With HSE12s, we obtain for rhombohedral CsScC2S6 (R-3, #148) (at the lattice parameters of CsAlC2S6) a computed electronic band gap of 2.0 eV.

Calculations on tetragonal AgInTe2 (I-42m, #121) (under biaxial strain of +1% in the (110) plane) with DFT (PBEsol) yield a volume per atom of 34 Å³/atom. Measurements on unstrained AgInTe2 (I-42d) find a volume of 33.02 Å³/atom (diffraction).

With r²SCAN+D3(BJ), we obtain for Bi2OTe2 (C2/m) a computed electronic band gap of 0.5 eV.

With DFT (r2SCAN), we obtain for tetragonal K2CdSiSe4 (I-42m, #121) (at the lattice parameters of Ag2CdSiSe4) a computed electronic band gap of 1.6 eV.

Calculations on orthorhombic SrCuO2 (Cmcm, #63) with hybrid DFT (HSE06) yield a lowest zone-center optical phonon frequency (negative if imaginary) of 86.17 cm⁻¹.

Calculations on tetragonal Ti2Bi (I4/mmm, #139) (under biaxial strain of +3% in the (100) plane) with HISS yield a volume per atom of 20 Å³/atom.

With DFT (PBEsol), we obtain for triclinic ZnIn3AsSe4 (P1, #1) a volume per atom of 27 Å³/atom.

Calculations on Sc2InAl (P4/mmm) with vdW-DF-cx yield a DOS within ~0.4 eV of EF of 0.836 states/eV per atom.

Calculations on tetragonal PtAuAg2 (P4mm, #99) with MACE-MPA-0 (machine-learned potential) yield an elastic stiffness coefficient c44 of 49.06 GPa, a νH of 0.361, a polycrystalline P-wave velocity of 3.395 km s⁻¹, a transverse acoustic velocity vT in polycrystalline form of 1.585 km s⁻¹ and an elastic Debye temperature θD of 205.6 K.

Calculations on rhombohedral MgZn4Se3Te2 (R3m, #160) with r²SCAN+rVV10 yield a computed electronic band gap of 1.1 eV.

Calculations on rhombohedral Sc2MgSe4 (R3m, #160) with DFT (PBEsol) yield a volume per atom of 26 Å³/atom.

With DFT (r2SCAN), we obtain for CaAg3Ga (I4mm) an enthalpy of formation of -0.2 eV atom⁻¹.